Computed values

HSEsol predicts that CoNi3O4 in No. 65 (uniaxially strained by +2% along [001]) has a total magnetic moment per atom of 1.12 μB per atom.
GGA-PBEsol predicts that rutile NiF2 in No. 136 (under biaxial strain of +1.6% in the (001) plane) has an electron band mass of 2.14 mₑ.
In the lab, W0.75Mo0.25S2 (alloy, P63/mmc) shows a band gap of 2.27 eV (1 layer, 300 K, scanning tunnelling spectroscopy). GFN1-xTB (tight binding) gives ordered W0.75Mo0.25S2 in No. 44 (under biaxial strain of -3% in the (010) plane, other dimensions fixed) a theoretical band gap E_g of 1.64 eV.
GGA-PBE gives a two-dimensional (2D) nanosheet of Sb2S3 an E_vac − E_VBM of 5.89 eV.
GGA-PBEsol gives TiWAl6 in No. 12 (uniaxially strained by +1.5% along [010]) an atomic volume of 15.2 Å^3/atom.
Experimentally, C (diamond, Fd-3m) at ambient pressure has a hole mass of 1.1 m_e (300 K). SCC-DFTB (tight binding) predicts that C in No. 227 (at a pressure of 6 GPa) has a m_h* (harmonic average over directions) of 0.437 mₑ.
GGA-PBEsol predicts that NbMoN2 in P-3m1 has an enthalpy of formation of -0.94 eV/atom.
mBJ gives Bi2Sb2SeTe5 in Cm a theoretical band gap E_g of 0.36 eV.